DFT results

cubic perovskite rubidium calcium fluoride; PBE0@PBE; calculated Eg^dir: 9.642 eV; vs experiment: band gap 10.9 eV
trigonal tin dioxide (space group P3121); PBE0@PBE; calculated band gap Eg: 4.13 eV; vs experiment: SnO2 (P42/mnm): band gap 3.5 eV (approximate)
WSSe, ultrathin sheet, +1% biaxial strain in its plane; DFT-PBEsol (remark: doubtful); ionization potential: 5.86 eV
Pb2HfTiO6 (space group P4/mmm); DFT-HSE06; calculated band gap Eg: 2.84 eV
monoclinic Ge2SiN4 (space group P21/m), -1.5% biaxial strain in the (001) plane; SevenNet-0 (machine-learned potential); strain-induced change in total energy: 5.713 meV atom⁻¹; average in-plane normal stress (+ tensile, − compressive): -5.217 GPa
tetragonal Li4VH4 (space group I4/m); optB88-vdW (remark: not the ground state); maximum local spin moment: 2.345 μB
monoclinic molybdenum sulfide selenide (space group C2/m), -2% biaxial strain in the (100) plane; r2SCAN+D3(BJ); reciprocal of the direction-averaged inverse hole effective mass: 0.964 m0; strain-induced change in total energy: 13.17 meV atom⁻¹; average in-plane normal stress (+ tensile, − compressive): -5.476 GPa
trigonal ordered ZnSe0.5Te0.5 (space group P3m1); GW (G0W0@PBE); calculated Eg^dir: 1.507 eV; vs experiment: ZnSe0.5Te0.5 (alloy, F-43m): band gap 2.3 eV
D022 vanadium trialuminide (space group I4/mmm), +3.6% biaxial strain in the (001) plane; r2SCAN+rVV10; DOS within ~0.2 eV of EF: 0.233 states/eV per atom; ⟨vF⟩: 1.933 10⁵ m/s; strain-induced change in total energy: 34.53 meV atom⁻¹; average in-plane normal stress (+ tensile, − compressive): 9.965 GPa
trigonal lithium hexafluoromanganate(IV) (space group P-3m1), +1% biaxial strain in the (0001) plane; DFT-PBEsol; lattice constant a: 8.581 Å; lattice parameter c: 4.354 Å; mass per unit volume: 3.280 g/cm3; average nearest-neighbor distance: 1.858 Å; distance from lithium to the closest atom in its first coordination shell: 1.992 Å; maximum first-shell bond length around lithium: 2.100 Å; vs experiment: unstrained Li2MnF6 (P-3m1): a = 8.42, c = 4.59 Å (diffraction)
tetragonal Li2TiMoO6 (space group P4/mmm); DFT-PBE; volume: 11.5 Å³/atom
trigonal ordered CdS0.5Se0.5 (space group P3m1), +3% uniaxial strain along [0001]; revTPSS; volume: 27.7 Å³/atom
wurtzite boron phosphide (space group P63mc), at 2.5 GPa; DFT (LDA); softest optical mode frequency at q = 0 (negative if unstable): 211.9 cm-1; mean clamped-ion dielectric constant: 9.152; vs experiment: BP (zinc-blende, F-43m) at ambient pressure: electronic permittivity 8.2
rhombohedral TiNbSi2 (space group R-3m); PET-MAD-S 1.6 (machine-learned potential); volume: 16.4 Å³/atom
hexagonal Y2MoN2O2 (space group P-6m2), at 2.5 GPa; DFT-PBE; lattice constant a: 3.371 Å; lattice parameter c: 9.667 Å; mass per unit volume: 5.826 g/cm3; average nearest-neighbor distance: 2.166 Å; mean distance d_avg of the 6 nearest atoms from the Y site: 2.377 Å
trigonal TiNbN2 (space group P3m1); DFT-PBE; lattice constant a: 3.207 Å; lattice parameter c: 5.706 Å; mass per unit volume: 5.517 g/cm3; average nearest-neighbor distance: 1.976 Å